Simulation summary

Co2Au in I4/mmm | SevenNet-0 (machine-learned potential) | volume: 13.5 Å³/atom
LaTiO3 in R-3c, at 2 GPa | r²SCAN | volume: 12.1 Å³/atom; vs expt.: LaTiO3 (Pm-3m) at ambient pressure: volume 12.05 Å³/atom (diffraction)
PbHgSeTe in P4/mmm, at p = 4 GPa | PET-OMAD-S (machine-learned potential) | volume: 26.4 Å³/atom
In3AlGa2P6 in P31m | PET-OMAD-S (machine-learned potential) | volume: 22.8 Å³/atom
TaMo2Cu2Al6 in Cm, +1.6% biaxial strain in the (001) plane | PET-OMat-S (machine-learned potential) | volume: 15.2 Å³/atom
LaYO3 (lanthanum yttriate) in P3m1, ε_[1-100] = -1.2%, uniaxial | SevenNet-0 (machine-learned potential) | volume: 15.3 Å³/atom
CuSbF4 in Cmmm | GGA-PBEsol | volume: 14.7 Å³/atom
cubic calcium difluoride | r²SCAN | volume: 13.4 Å³/atom; vs expt.: volume 13.59 Å³/atom (diffraction)
Pt2AgZn in P4/mmm | r²SCAN | volume: 15.2 Å³/atom
bcc elemental ruthenium | PET-OMat-S (machine-learned potential) | volume: 14.3 Å³/atom; vs expt.: Ru (P63/mmc): volume 13.57 Å³/atom (diffraction)
ordered PbZr0.5Ti0.5O3 in I4/m, (001) biaxial strain, ε = -1.5% | LDA | volume: 12.4 Å³/atom
BiScO3 in R3m, at 5 GPa | SevenNet-0 (machine-learned potential) | volume: 14.2 Å³/atom; vs expt.: BiScO3 (C2) at ambient pressure: volume 13.73 Å³/atom (diffraction)
monoclinic barium bismuth oxide in C2/m, (100) biaxial strain, ε = +2% | PBE+D3(BJ) | volume: 17.7 Å³/atom; vs expt.: unstrained BaBiO3 (C2/m): volume 16.51 Å³/atom (diffraction)
SnSi4C3Ge2 in R3m, at p = 8 GPa | PET-OMat-S (machine-learned potential) | volume: 14.6 Å³/atom
Y2RuAlO6 in Fm-3m | GGA-PBE | volume: 11.1 Å³/atom
MgCdZn2O4 in P3m1, P3m1 order with 30% unlike pairs | SevenNet-0 (machine-learned potential) | volume: 13.4 Å³/atom